DFT results

Compound	Space group	System	Theory	Remark	Result	measured
orthorhombic MnO4Ti	Cmmm	-	r2SCAN+U	-	ΔHf -2.56 eV per atom	-
monoclinic C6ScZr5	C2/m	-	r²SCAN	-	theoretical VBM–CBM gap 0.00 eV	-
orthorhombic Mo8N18Ta3	Amm2	(101) face	r²SCAN	-	surface energy γ 2.33 J/m²	-
tetragonal Cu3FeS4	I-42m	-	r²SCAN	-	shear modulus 22 GPa; E 61 GPa	-
rhombohedral SSb2Te2	R-3m	-	HSE06+D3	-	total magnetic moment per atom 0.00 μB per atom	-
tetragonal Au2Sc	I4/mmm	-	r²SCAN	-	ρ(300 K) for 8 nm × 8 nm wire from r2SCAN 23.6 uOhm cm	-
orthorhombic In2O5V	Pna2_1	-	r2SCAN+U	-	ΔHf -2.14 eV per atom	-
triclinic Ba12HgO18Pt5	P-1	(001) face	r²SCAN	-	WF 1.92 eV	-
Ba23PbMo8O48	P-1	-	HSEsol	-	total magnetic moment per atom 0.00 μB per atom	-
cubic Ir2Nd	Fd-3m	slab: large	RPBE	-	RPBE adsorption energy difference E_ads(N) − E_ads(O) 0.45 eV	-
monoclinic HfN9Zn3Zr5	Cm	-	r²SCAN	-	volume 12.2 Å^3/atom	-
orthorhombic CuNaO2	Pnnm	-	r2SCAN+U	-	volume 11.2 Å^3/atom	CuNaO2 (C2/m): volume 11.44 Å³/atom (diffraction)
Sr2ZrTiN4	P4mm	(110) surface	r²SCAN	-	surface energy γ 1.42 J/m²	-
Co2Ni5Al	P4/mmm	-	r²SCAN	-	maximum on-site magnetic moment 2.09 Bohr magnetons; Js 0.86 T; magnitude of the spin polarization at the Fermi level 67 %; energy by which FM order is favored over the best competing order 16 meV per magnetic atom	-
orthorhombic GeS4Sc2	Pnma	point defect Hf_Sc	the study of a defect in HSE06 (with r2SCAN's lattice and size correction)	-	deepest defect transition level measured from the nearer of the VBM and CBM (HSE06) 0.21 eV; EC − ED for Hf (HSE06) 0.21 eV	-
monoclinic Ag2CdS4Sn	Pm	(10-1) face	r2SCAN+rVV10	-	surface energy γ 0.44 J/m²	-
tetragonal Pt8SSi3	P4/nmm	-	r²SCAN	-	mass density 13.77 g/cc; ΔE vs. competing phases 165 meV atom⁻¹; energy of cohesion 5.70 eV per atom; DOS at the Fermi level 0.34 per eV per atom	-
orthorhombic Ag2CdGeS4	Pna2_1	-	r2SCAN+rVV10	-	mass density 4.84 g/cc; ΔE vs. competing phases -12 meV atom⁻¹; energy of cohesion 3.44 eV per atom	density 4.827 g/cm³ (orthorhombic, Pna2_1, X-ray density)
monoclinic Ba7Nb28O43	P2/m	-	r²SCAN	the magnetic order is undecided	total magnetic moment per atom 0.00 μB per atom	-
monoclinic CN4Sc3ThZr	C2/m	-	r²SCAN	-	ΔHf -1.75 eV per atom	-
orthorhombic AlBeO4Sc	Pnma	-	r²SCAN	-	ΔHf -3.28 eV per atom	-
tetragonal Be2Li2Pd3	I4/mmm	-	r²SCAN	-	ΔHf -0.49 eV per atom	-
MnSi2	I4/mmm	-	r²SCAN	-	maximum on-site magnetic moment 1.43 Bohr magnetons; Js 0.00 T; magnitude of the spin polarization at the Fermi level 0.00 %; energy by which FM order is favored over the best competing order -19 meV per magnetic atom	-
orthorhombic Ca3Cd2O5	Immm	point defect H_i	the study of a defect in DD-RSH-CAM (with r2SCAN+rVV10's lattice and size correction)	-	EA − E_VBM of the defect (DD-RSH-CAM) 4.40 eV; deepest defect level from the nearest band edge (DD-RSH-CAM) 0.10 eV; Hi donor transition level below the CBM, calculated with DD-RSH-CAM 0.10 eV; H⁺ interstitial formation energy for EF at the top of the valence band (DD-RSH-CAM, chemical potential set by H2 gas) -2.07 eV	-